Calculated properties

formula, space group, case, method, remark, result, experiment
In3Al3N4As2, P3m1, "neutral N vacancy defect (site 3 of 4), cell size N_atoms = 36", DFT-PBEsol, -, DOS within ~0.4 eV of EF 0.141 states/eV per atom, -
NbMoN2, P-6m2, "C substituting for N (next to 3 Mo and 3 Nb), 6.25% C doping", DFT-PBE, -, DOS within ~0.4 eV of EF 0.382 states/eV per atom, -
InAlO3, P63/mmc, -, DFT-PBEsol, -, formation enthalpy -2.3 eV/atom, -
Li2ZrTeO6, R3, -, DFT-HSE06, -, theoretical max. energy gap near EF 4.764 eV; theoretical HOMO-LUMO energy gap ΔEHL 4.764 eV, band gap = 4.08 eV
Co3Ag3Sb2, P4mm, "Sn substituting for Sb (13-fold site), 25% Sn doping", DFT-PBE, -, DOS within ~0.4 eV of EF 0.872 states/eV per atom; DOS spin polarization near EF -45.79 %; total magnetization of the cell 7.654 Bohr magnetons; largest atomic spin magnetic moment 1.579 Bohr magnetons, -
CoNiSi4, P4/mmm, -, WC, doubtful: it includes the strain energy of another functional's geometry, formation enthalpy -0.5 eV/atom, -
SnSi3CGe3, Pmm2, -, LAK, -, DOS within ~0.4 eV of EF 0.112 states/eV per atom, -
zincospiroffite (Zn2Te3O8), -, "(001) slab, 17.3 Å thick film", DFT-PBE, -, theoretical direct band gap 3.276 eV, -
SnSiGe2O8, Pmmm, -, rigid-ion Morse (force field), -, shear modulus (VRH average) 134.8 GPa; Hill-averaged Young's modulus 346.5 GPa; highest Γ-point phonon frequency of the simulation cell 988.8 cm^-1; SnSi3O8–SnGe3O8 mixing energy (Pmmm endmembers as reference) 18.72 meV atom⁻¹, -
Na3I2Cl, C2/c, -, SevenNet-0 (machine-learned potential), -, formation enthalpy -1.5 eV/atom, -
ordered Mg0.625Zn0.375O, P-1, "Al substituting for Zn (site 2 of 2), substitution level 1/6", PBE+D3, doubtful: it includes the strain energy of another functional's geometry, ΔE_sub -1.3 eV, -
TaWS2Se2, P-6m2, "Br substituting for S, 1 in 8", PBE+D3(BJ), -, lattice parameter along the a axis 3.294 Å; lattice parameter c 12.37 Å; ⟨d⟩ from the doped site to its 3 NNs 2.627 Å; ΔV_atom/V_atom 0.295 %, -
Tl2Ti2AsPSe10, Cm, "sheet, 2L", rev-vdW-DF2, -, theoretical bandgap 0.8 eV, -
6H-ZnS, P63mc, -, SCAN, -, theoretical max. energy gap near EF 2.749 eV; theoretical HOMO-LUMO energy gap ΔEHL 2.749 eV, band gap = 3.84 eV (6H)
Sn3S2Te3Se, -, sheet, DFT-PBEsol, doubtful, VBM depth below vacuum 5.5 eV, -
Y2TaNbO8, C2, "neutral O vacancy (site 1 of 4), 24-atom cell", DFT-r2SCAN, -, theoretical max. energy gap near EF 2.665 eV; theoretical HOMO-LUMO energy gap ΔEHL 1.227 eV, -